H<sub>2</sub>InFeSe<sub>4</sub> (Pm); DFT (PBEsol); atomic volume 19.3 Å³/atom
Cr2FeCoO6 (R3); SevenNet-0 (machine-learned potential); B<sub>0</sub> 139 GPa
Mg<sub>2</sub>SnSe<sub>3</sub> (P-3m1); SevenNet-0 (machine-learned potential); B<sub>0</sub> 56 GPa
Sr2AlTaO6 (P4/mmm); r2SCAN+rVV10 (remark: doubtful); hole eff. mass (directional harmonic avg.) 1.257 mₑ
Ti<sub>3</sub>Pt<sub>3</sub>GeSi<sub>2</sub> (P-62m), +2% biaxial strain in (0001), no Poisson relaxation; PET-OMat-S (machine-learned potential); E<sub>strain</sub> 14.00 meV atom⁻¹; half-trace of the in-plane stress tensor (compression negative) 6.809 GPa
Heusler TaRu<sub>2</sub>Al (Fm-3m); DFT (LDA); atomic volume 14.1 Å³/atom
InSc<sub>3</sub>O<sub>6</sub> (Pm), pressure: 8 GPa; GLLB-SC; conduction-band effective mass 0.59 mₑ
HfZnO<sub>3</sub> (R32), +0.75% uniaxial deformation along [0001]; DFT (PBEsol); atomic volume 11.6 Å³/atom
LiBr (lithium bromide), sheet; DFT (PBEsol) (remark: without LO-TO splitting); highest Γ-point phonon frequency 328 cm-1
Ru2Co2NiSi10 (Cm), +2% biaxial strain in the (001) plane; BLYP; density of states within about 0.4 eV of the Fermi energy 0.381 states/eV per atom
PbZnTe2 (P3m1); DFT (PBE); hole eff. mass (directional harmonic avg.) 0.429 mₑ
KAgGeF<sub>6</sub> (F-43m); DFT (PBE); lowest optical phonon frequency at Γ (imaginary shown as negative) -47.84 cm-1; mean high-frequency relative permittivity 2.213; long-wavelength refractive index n<sub>∞</sub> averaged over polarisation directions 1.488; optical anisotropy Δn (n<sub>e</sub> − n<sub>o</sub>) 0.000
Ni<sub>3</sub>Cu<sub>2</sub>Al<sub>5</sub> (P4/mmm), +3% uniaxial deformation along [110]; DFT (PBE); atomic volume 12.7 Å³/atom
wurtzite InSb (P63mc), +1.5% uniaxial strain along [1-100]; DFT (r2SCAN); E<sub>strain</sub> 1.407 meV atom⁻¹; uniaxial stress (+ tensile, − compressive) 0.862 GPa
NaBiSeTe (R3m); DFT (PBEsol) (remark: doubtful); hole eff. mass (directional harmonic avg.) 0.704 mₑ
VTa<sub>2</sub>NbO<sub>8</sub> (Pmmm); PBE+U; magnetic moment 0.18 μ_B/atom
TiSnSSe<sub>3</sub>, sheet, +2% uniaxial strain along the shortest lattice vector, other dimensions fixed; hybrid DFT (HSE06); calculated E<sub>gap</sub> 0.00 eV
GeSi<sub>5</sub> (P3m1), pressure: 1 GPa; Tersoff (force field); atomic volume 20.2 Å³/atom
ZrMg2 (Fd-3m), on the lattice of CeMg2; DFT (PBE); density of states within about 0.2 eV of the Fermi energy 1.901 states/eV per atom
AgSn<sub>3</sub> (Pm-3m); PET-MAD-S 1.6 (machine-learned potential); lowest optical phonon frequency at Γ (imaginary shown as negative) -33.21 cm-1
Ga<sub>3</sub>PAs<sub>2</sub> (Pmm2), +3% biaxial strain in (100), no Poisson relaxation; HSE06@PBE; calculated minimum direct band gap 1.081 eV
B2 CoGa (Pm-3m); DFT (PBEsol); atomic volume 11.6 Å³/atom [observed: volume 11.92 Å³/atom (diffraction)]
Cr3Nb3C4 (P-3m1), at 5 GPa; DFT (PBEsol); atomic volume 11.0 Å³/atom
ordered In<sub>0.5</sub>Al<sub>1.5</sub>O<sub>3</sub> (Pm); SevenNet-l3i5 (machine-learned potential); formation energy per atom -2.48 eV atom⁻¹
rhombohedral graphite (carbon) (R-3m), (0001) in-plane biaxial strain of +1.5%; DFT (LDA) (remark: doubtful: the pseudopotential, basis or grid may have caused an error); E<sub>strain</sub> 12.96 meV atom⁻¹
In<sub>2</sub>Ga<sub>2</sub>Sb<sub>3</sub>P (R3m); PBE+D3; electronic density of states at the Fermi level N(E<sub>F</sub>) 0.112 states/eV per atom
In<sub>7</sub>PAs<sub>3</sub>Sb<sub>3</sub> (Imm2), (001) in-plane biaxial strain of -3%; DFT (PBE); atomic volume 31.0 Å³/atom
TaCu2Al (P4mm); PET-OMat-S (machine-learned potential); second-order elastic constant C<sub>44</sub> 107.8 GPa; ν (Hill average) 0.331; polycrystalline P-wave velocity 4.730 km/s; polycrystalline shear wave velocity 2.380 km/s; Debye temperature Θ<sub>D</sub> from the average sound velocity 328.2 K
Ge (P43212); Tersoff (force field); VRH shear modulus G 22.03 GPa; isotropic Young's modulus in the Voigt–Reuss–Hill (VRH) scheme 54.13 GPa; energy relative to the diamond cubic phase 484.7 meV atom⁻¹; ν (Hill average) 0.229; theoretical Vickers hardness (H<sub>v</sub>, empirical model) 3.326 GPa; polycrystalline P-wave velocity 3.363 km/s [observed: Ge (Fd-3m): shear modulus 55 GPa (polycrystal, 298 K), Young's modulus 128 GPa, Poisson's ratio 0.28, microindentation hardness 7.644 GPa, longitudinal speed of sound 5.32 km/s]
AgCu<sub>2</sub>Co<sub>2</sub> (R3m); EAM (force field) (remark: without LO-TO splitting); highest Γ-point phonon frequency 274 cm-1
GdGa<sub>2</sub>AlO<sub>6</sub> (R3); hybrid DFT (HSE06); calculated E<sub>gap</sub> 5.08 eV
HfNbO4 (I41/a); DFT (r2SCAN); relative energy E<sub>rel</sub> (reference: R-3m structure) -31.43 meV atom⁻¹